{"compound": "YGaSe₃", "space_group": "P3m1, no. 156", "system": "isolated sheet, 2 layers thick", "method": "DFT (LDA)", "remark": "doubtful", "work function [eV]": 6.66}
{"compound": "Ta₂Si₃C₅", "space_group": "Cm, no. 8", "system": "substitutional As impurity at the C site (site 2 of 5), 1 in every 15 substituted", "method": "DFT-PBE", "D(E) averaged from about 0.4 eV below to about 0.4 eV above EF [states/eV per atom]": 0.232}
{"compound": "TiVO₄", "space_group": "I4̄m2, no. 119", "method": "PET-OMat-S (machine-learned potential)", "elastic stiffness constant C11 [GPa]": 109.1, "elastic stiffness constant C12 [GPa]": 329.2, "elastic stiffness constant C13 [GPa]": 128.8, "elastic stiffness constant C33 [GPa]": 189.2, "elastic stiffness constant C44 [GPa]": 45.13}
{"compound": "GaAlP₂", "space_group": "R3m, no. 160", "system": "substitutional Ge impurity at the Al site, 1 in every 7 substituted", "method": "PET-OMat-S (machine-learned potential)", "ΔE_sub [eV]": 0.86}
{"compound": "InGaAl₂SbAs₃", "space_group": "Pm, no. 6", "method": "DFT-PBEsol", "density [g cm⁻³]": 4.735, "average nearest-neighbor distance [Å]": 2.523, "cell parameter a [Å]": 7.230, "b-axis length [Å]": 4.157, "c-axis lattice parameter [Å]": 7.231, "conventional unit-cell parameter β [°]": 109.2}
{"compound": "1T-SnSe₂", "system": "isolated sheet, 5 layers thick", "method": "DFT-r2SCAN", "theoretical band gap [eV]": 0.79, "observed": "bulk SnSe2 (P-3m1): optical gap = 1.21 eV (300 K, piezoreflectance)"}
{"compound": "NbSiC₂", "space_group": "P6₃mc, no. 186", "method": "DFT-r2SCAN", "D(E) averaged from about 0.4 eV below to about 0.4 eV above EF [states/eV per atom]": 0.386}
{"compound": "(101̄0) LiMg₂ surface", "space_group": "R32, no. 155", "system": "film thickness 9.5 Å", "method": "DFT-PBE", "surface energy σ [J/m^2]": 0.67}
{"compound": "Ga3Al2As5", "space_group": "Cm", "system": "Zn substituting for Ga (site 1 of 3), 1 in 9", "method": "DFT-PBEsol", "remark": "doubtful: it relaxed to a cell whose proportions differ from the given one's by over 8%", "theoretical maximum bandgap in the neighbourhood of the Fermi energy [eV]": 0.598, "theoretical highest occupied to lowest unoccupied eigenvalue gap [eV]": 0.000, "observed": "Al0.40Ga0.60As (alloy, F-43m): band gap = 1.92 eV (film, 296 K, band-edge photoluminescence peak energy, composition by AES)"}
{"compound": "(100) monoclinic AlNbO₄ surface", "system": "film thickness 11.7 Å", "method": "DFT-PBE", "surface energy σ [J/m^2]": 1.35}
{"compound": "SnSi₃GeC₃", "space_group": "Cm, no. 8", "method": "PET-MAD-S 1.6 (machine-learned potential)", "Hill-averaged shear modulus GH [GPa]": 95.97, "aggregate Young's modulus Y (VRH) [GPa]": 234.5, "maximum phonon frequency at Γ (simulation cell) [cm^-1]": 776.4, "νH": 0.222, "empirically predicted hardness HV [GPa]": 14.49, "longitudinal wave velocity of the polycrystalline aggregate [km s⁻¹]": 7.647}
{"compound": "MgS", "system": "(001)-cut slab, thickness of about 10 Å, with substitution of the outermost Mg by Ca", "method": "HSE06@PBE", "theoretical band gap [eV]": 3.90}